Calculated properties

Sr2TiMnO6 [#225] / LDA (remark: not the ground state) / max. atomic spin moment m_s 2.495 μ_B
MnAl2Te4 [I-42m] / GGA-PBEsol / max. atomic spin moment m_s 4.129 μ_B
alpha-CuV2O6 [P-1] / vdW-DF-C09 / max. atomic spin moment m_s 0.091 μ_B; vs experiment: CuV2O6 (triclinic, P-1): ordered moment = 0.72 μB (for Cu, 0 K, powder neutron diffraction with NMR extrapolation)
CeB6 [Pm-3m], (111) surface, 7.1 Å film / r²SCAN / max. atomic spin moment m_s 0.893 μ_B
FeSb3 skutterudite, substitutional Ag on the Fe site (AgFe), 1 in 8 / LDA / max. atomic spin moment m_s 0.790 μ_B
Sn3Si15Ge17Sb [#160] / GGA-PBE (remark: doubtful) / max. atomic spin moment m_s 0.002 μ_B
NaMnAs [#129] / r²SCAN / max. atomic spin moment m_s 3.828 μ_B; vs experiment: ordered moment = 4 μB (tetragonal Cu2Sb-type, powder, for Mn, neutron diffraction)
α-MoCl3 [#12] / LDA / max. atomic spin moment m_s 0.283 μ_B
fcc Fe(001) surface, 14.0 Å film / GGA-PBE (remark: not the ground state) / max. atomic spin moment m_s 2.719 μ_B
HCu2PO5 [#58], substitutional N on the O site (NO) (site 2 of 4), 1 in 20 / GGA-PBE / max. atomic spin moment m_s 0.652 μ_B
CuFeTi2O6 [R3] / GGA-PBE / max. atomic spin moment m_s 3.849 μ_B
CoFe(11-20) surface [#166], 7.5 Å film / GGA-PBEsol / max. atomic spin moment m_s 2.890 μ_B
rock salt CeTe(001) surface, 6.2 Å film / RPBE / max. atomic spin moment m_s 0.938 μ_B
LiCrS2 [#12] / r²SCAN / max. atomic spin moment m_s 2.747 μ_B; vs experiment: LiCrS2 (P-3m1): ordered moment = 2.26 μB (for Cr, powder neutron diffraction)
SrEuMg4Sb4 [#10] / GGA-PBEsol / max. atomic spin moment m_s 6.844 μ_B
cubic Laves phase CeAl2 / GGA-PBEsol / max. atomic spin moment m_s 0.604 μ_B; vs experiment: ordered moment = 0.63 μB (for Ce, average ordered moment, modulated structure)
C, P substituting for C in a sheet, 1 in 32 / GGA-PBEsol (remark: doubtful: the result may have an error that comes from the set-up or the analysis) / max. atomic spin moment m_s 0.052 μ_B
Ni2Cu3 [C2/m], (001) surface, 4.0 Å film / GGA-PBE / max. atomic spin moment m_s 0.395 μ_B
TiAlO3 [#161] / HSE03 / max. atomic spin moment m_s 0.702 μ_B
Rb2ZnNiCl6 [#147] / r²SCAN / max. atomic spin moment m_s 1.577 μ_B
ordered FeSe0.25Te0.75 [#38], nanosheet, 1 layer / LDA / max. atomic spin moment m_s 1.822 μ_B
YNbO4 [P2/c], Ti substituting for Y, 1 in 4 / r²SCAN (remark: doubtful: differences from other cells or methods may come from unequal k-meshes, smearings or other settings) / max. atomic spin moment m_s 0.684 μ_B
CrMn2Te3 [#2] / HSE / max. atomic spin moment m_s 4.335 μ_B
Al5GaN6 [#157], substitutional Cd on the Al site (CdAl) (site 2 of 2), 6.67% Cd / PBE+D3 / max. atomic spin moment m_s 0.141 μ_B